[DFT-PBEsol] CaFeO2Cl in C2/m (remark: not the ground state): volume per atom = 15.6 Å³ per atom [experiment: volume 16.21 Å³/atom (diffraction)]
[DFT-PBEsol] K1 Ni2 P2 Sb2 in Immm, #71: volume per atom = 22.1 Å³ per atom
[DFT-r2SCAN] ordered Sc0.25In0.5Ga0.25N in Cm, #8: volume per atom = 11.5 Å³ per atom
[DFT (LDA)] Ag1 Al2 Cu2 in P4/m, #83: volume per atom = 13.3 Å³ per atom
[PET-MAD-S 1.6+D3(BJ) (machine-learned potential)] Pt2 Se10 Zr3 in C2/m, #12: volume per atom = 24.0 Å³ per atom
[r2SCAN+D3(BJ)] Nb2WS6 in C2/m: volume per atom = 19.3 Å³ per atom
[MACE-MPA-0 (machine-learned potential)] HfZrN2 in P-6m2: volume per atom = 12.0 Å³ per atom
[DFT-PBEsol] Ti4Mo2NiRh in P4/mmm: volume per atom = 14.3 Å³ per atom